μ-Ta$_7$Co$_6$, +2% uniaxial strain along [0001]; PET-MAD-S 1.6 (machine-learned potential); mean atomic volume: 14.2 Å3/atom
IrRhZnAl intermetallic (P4$_2$/mmc, #131); PET-OMAD-S (machine-learned potential); mean atomic volume: 13.2 Å3/atom
C$_6$H$_{16}$O$_{14}$ (P$\bar{1}$, #2), at 0.5 GPa; HSE06+D3; mean atomic volume: 7.1 Å3/atom; vs experimental value: C6H16O14 (P-1) at ambient pressure: volume 7.50 Å³/atom (295 K, diffraction)
Ti$_3$Co$_2$Cu intermetallic (P4/mmm, #123); r2SCAN meta-GGA; mean atomic volume: 13.3 Å3/atom